DFT results

| formula | space group | experiment | functional | formation enthalpy [eV atom⁻¹] |
|---|---|---|---|---|
| lithium rubidium sulfate (RbLiSO4) | F-43m | - | vdW-DF2 | -2.02 |
| In3BP3Sb | P3m1 | - | PET-OMAD-S (machine-learned potential) | 0.22 |
| ordered TaGe0.5Si1.5 | P4mm | - | BEEF-vdW | -0.30 |
| ilmenite-type NaNbO3 | R-3 | NaNbO3 (orthorhombic perovskite, Pbcm): formation enthalpy -1299 kJ/mol (powder, 298 K, oxide melt solution calorimetry with thermochemical cycle) | PBEsol | -2.56 |
| Ca3ZnO4 | Pm | - | r2SCAN | -2.68 |
| ruthenium monosilicide (RuSi) | F-43m | RuSi (phase not stated): formation enthalpy -67 kJ/mol (298 K) | PET-OMat-S (machine-learned potential) | 0.30 |
| Sr3SnSe4 | Pm-3m | - | LDA | -1.69 |
| Sr3Sc4O9 | R3 | - | r2SCAN | -3.53 |
| Ba2N2Cl | C2/c | - | BEEF-vdW | -1.31 |
| LiYOSe | R3m | - | LDA | -2.37 |
| AlNi4Sb | F-43m | - | PET-OMat-S (machine-learned potential) | -0.09 |
| ordered Hg0.2Cd0.8Se0.2Te0.8 | R3m | - | PET-OMAD-S+D3(BJ) (machine-learned potential) | -0.26 |
| BeZn3S3Te | P3m1 | - | r2SCAN | -0.82 |
| CaScSb | I4/mmm | - | r2SCAN | -0.97 |
| CaSn3O4 | P-62c | - | r2SCAN | -1.76 |
| AgAu2TeSe3Br | Cm | - | r2SCAN | -0.07 |